WMo (space group Cmmm) was studied in LDA (remark: doubtful: it includes the strain energy of another functional's geometry), where its enthalpy of formation equals 0.03 eV/atom. Ge2Ga2Te5 (space group No. 164) (+3% biaxial (0001) strain at constant perpendicular cell length) was studied in rev-vdW-DF2, where its calculated energy gap equals 0.00 eV. InGaAlN3 (space group P3m1) (+1.5% biaxial strain in the (11-20) plane, other dimensions held) was studied in PBE, where its lowest optical phonon frequency at Γ (imaginary shown as negative) equals 84.83 cm⁻¹, its direction-averaged optical dielectric constant equals 8.393 and its static refractive index n(0) averaged over directions equals 2.897. Measurements on unstrained InAu2Yb (Fm-3m) find a volume of 20.18 Å³/atom (diffraction). Heusler InAu2Yb (+1.5% equibiaxial strain in (111)) was studied in PBEsol (remark: doubtful), where its mean atomic volume equals 20.3 Å^3/atom.